With hybrid DFT (HSE06), we obtain for AlSiS in R-3m an electron Fermi-surface complexity factor calculated with the HSE06 hybrid functional of 4.9, a HSE06 electron effective mass along the lightest direction of 0.53 m_e, a HSE06 electron effective mass along the heaviest direction of 0.77 m_e, a minimum vertical separation between the two lowest conduction bands near the CBM (HSE06) of 0.32 eV, an assured n-type complexity factor calculated with the HSE06 hybrid functional of 4.9 and an assured DOS mass md* for electrons from HSE06 of 1.69 m_e.
Calculations on the potassium lanthanum copper oxide KLa2CuO4 in P-3m1 with r2SCAN+U yield a shear modulus of elasticity of 30 GPa and a Young's modulus E of 80 GPa.
Calculations on the magnesium vanadium oxide Mg4VO5 in I4/mmm with r2SCAN+U yield a K0 of 171 GPa.
Calculations on AuBeAgGeTe4 in I-4 with HSE06+D3 yield a net magnetic moment μ of 0.00 μ_B/atom.
With DFT (r2SCAN), we obtain for the praseodymium nickel aluminum silicide PrNi2AlSi2 in Cmmm a formation energy of -0.65 eV/atom.
With Boltzmann equation in r2SCAN+U, we obtain for the copper oxide CuO in P4_2/m (temperature: 300) a mean phonon Γ/ω at 300 K (r2SCAN+U BTE) of 0.92 % and a proportion of κ_lat due to intermode phonon tunnelling at 300 K (Boltzmann transport, r²SCAN+U) of 1.60 %.
With DFT (r2SCAN), we obtain for In3SnN4 in P-43m an average volume per atom of 15.8 Å³ per atom.
With DFT (r2SCAN), we obtain for the (100) face of Sn4BiPTe4 in Pnma a surface energy per unit area of 0.12 J m⁻².
Calculations on WSiC2 in P6_3mc with DFT (r2SCAN) yield an average volume per atom of 10.3 Å³ per atom.
Calculations on the (10-12) face of zinc scandium nitride ZnSc4N3 in P6_3/mmc with DFT (r2SCAN) yield a WF of 3.03 eV.
With hybrid DFT (HSE06), we obtain for the lithium copper oxide LiCuO2 in R-3m an average volume per atom of 8.5 Å³ per atom.
Calculations on the cesium cadmium tin telluride Cs2CdSnTe4 in C2/c with r2SCAN+rVV10 yield a K0 of 17 GPa.
Calculations on Hf3Se2S in P-62m with r2SCAN+rVV10 yield an average volume per atom of 18.4 Å³ per atom.
With r2SCAN+rVV10, we obtain for O3-VNaS2 in R-3m a theoretical density of 3.21 g/cm³, a decomposition energy ΔEd (compound minus competing phases) of -49 meV/atom and an E_coh of 4.39 eV/atom.
With DFT (r2SCAN), we obtain for Th4CHS in Imma a net magnetic moment μ of 0.00 μ_B/atom.
With DFT (r2SCAN), we obtain for the zinc arsenide ZnAs2 in P4_12_12 an average volume per atom of 23.3 Å³ per atom. Experiment gives ZnAs2 (P21/c) a volume of 23.29 Å³/atom (diffraction).